Q: What does hybrid DFT (HSE06) give for RbCl (space group Pm$\bar{3}$m, no. 221)?
A: The calculated bandgap energy is 6.50 eV.
As measured, RbCl (Fm-3m) has a band gap of 8.5 eV.

Task: estimate the r2SCAN result for Al-doped Ge (10^20.2 cm⁻³) grown at 720 °C.
Answer: log10 hole carrier concentration (cm-3) 20.20, acceptor transition level relative to the VBM 0.00709 eV and dopant supersaturation -0.367 eV

Task: estimate the DFT (PBEsol) result for Rh$_{3}$Te (space group I4/mmm, no. 139) (remark: the magnetic order is undecided).
Answer: net magnetic moment μ 0.04 μB/atom

Q: What does DFT (r2SCAN) give for NaAlGe$_{3}$O$_{8}$ (space group P1, no. 1)?
A: The enthalpy of formation is -2.14 eV atom⁻¹.

Q: What does DFT (PBEsol) give for BaTiN2 (space group P4/nmm)?
A: The average surface energy γ$_{avg}$ of the Wulff particle is 0.74 J m⁻², the relative area of the most exposed facet family in the Wulff construction is 57 %, the degree of flatness of the equilibrium particle shape is 2.58, the Wulff shape elongation is 1, the equilibrium morphology sphericity is 0.77 and the formation energy of a 5-nanometer particle is -1.301 eV atom⁻¹.

Task: estimate the DFT (r2SCAN) result for LaTcSi (110) (space group P2$_{1}$3, no. 198).
Answer: WF 2.32 eV

Task: estimate the hybrid DFT (HSE06) result for Rb$_{7}$Al$_{3}$O$_{8}$ (space group I$\bar{4}$m2, no. 119).
Answer: calculated minimum direct band gap 2.28 eV

Task: estimate the r2SCAN+rVV10 result for β-CdUO$_{4}$.
Answer: net magnetic moment μ 0.00 μB/atom

Task: estimate the band alignment (HSE06, as a correction to r2SCAN+rVV10) result for the (001) surface of K2CdI2F2 (space group I4/mmm).
Answer: lowest carrier injection barrier from CdTe calculated with the HSE06 hybrid functional 0.96 eV, ΔE$_{c}$ relative to CdTe (HSE06) 0.96 eV and HSE06 VBO for holes coming from CdTe 1.22 eV

Task: estimate the r2SCAN+rVV10 result for rock-salt TaC (100) (space group Fm$\bar{3}$m, no. 225).
Answer: WF 3.68 eV
Measurements on TaC (Fm-3m) find a work function of 3.7 eV (in vacuum, approximate).

Task: estimate the DFT (r2SCAN) result for GaSbO$_{4}$ (space group P$\bar{4}$2$_{1}$m, no. 113).
Answer: optical dielectric constant calculated with r2SCAN 4.27

Q: What does r2SCAN+rVV10 give for RaAc$_{2}$Pd$_{2}$Pt (space group Cmcm, no. 63)?
A: The ρ is 10.37 g/cc, the decomposition energy ΔE$_{d}$ (compound minus competing phases) is 10 meV per atom, the cohesive energy per atom is 4.89 eV atom⁻¹ and the N(E$_{F}$) is 0.51 per eV per atom.